CsSe3 (space group P-1, triclinic), uniaxial [001] strain of +2.4% by LDA → hole effective mass m_h* harmonically averaged over directions 2.506 mₑ
AuSnP (space group C2) by PBEsol → computed bandgap 0.00 eV
Na3PS4 (space group Pmn21) by M06 → computed E_g (direct) 4.485 eV [measured: Na3PS4 (P-421c): band gap = 4.05 eV (powder, UV-vis diffuse reflectance)]
Re3Ta4 (space group I4/mmm, tetragonal) by PET-OMat-S (machine-learned potential) (remark: without LO-TO splitting) → highest Γ-point phonon frequency 209 cm⁻¹
CsLa2O4Rb (space group P-6m2, hexagonal) by DSH → computed E_g (direct) 5.777 eV
InAl4Sb2As3 (space group I-4m2) by r²SCANh+SOC → computed E_g (direct) 1.387 eV
Mg7S5Se2 (space group R-3m, rhombohedral), ε_biax = -0.8% in the (0001) plane by r²SCAN → V/N 18.1 Å^3/atom
NbSe8Zr3 (space group P-6m2, hexagonal) by GFN1-xTB (tight binding) (remark: doubtful: it relaxed to a cell whose proportions differ from the given one's by over 8%) → density of electronic states g(E) within roughly 0.4 eV on either side of the Fermi level 0.996 states/eV per atom
IrRuSc4 (space group I422, tetragonal), under 4 GPa by r²SCAN → lattice parameter a 6.295 Å, c lattice constant 5.838 Å, density 6.793 g/cm3, mean NN distance 2.736 Å, mean Ir-site bond distance (CN = 10) 2.773 Å
Fe3Zn (space group Fm-3m, cubic) by PBEsol → lattice parameter a 5.707 Å, density 8.325 g/cm3, mean NN distance 2.471 Å, min. NN distance for Fe 2.471 Å
AsCrOSi (space group Pmmn, orthorhombic), AFM ↑↓↑↓ by PBEsol+SOC → maximum local spin moment 3.317 Bohr magnetons, magnitude of the largest atomic orbital magnetic moment 0.018 Bohr magnetons, magnetic energy difference ΔE vs. the FM-start calculation -129.2 meV per Cr atom
HfScRu (space group Pmmm), +1.5% uniaxial strain along [010] by PBEsol → V/N 18.2 Å^3/atom
As2O5S (space group Cm, monoclinic), under 5 GPa by CAM-B3LYP → computed bandgap 6.64 eV
BiLuO6Sr2 (space group C2/m, monoclinic), ε_biax = -1.6% in the (010) plane by HSE06 → computed bandgap 3.89 eV
AgMgY2 (space group P4mm, tetragonal) by HSE06 (remark: doubtful: it includes the strain energy of another functional's geometry) → E − E(P4/mmm) 107.1 meV per atom
Al2In4N3P3 (space group P3m1, trigonal) by LAK → density of electronic states g(E) within roughly 0.4 eV on either side of the Fermi level 0.059 states/eV per atom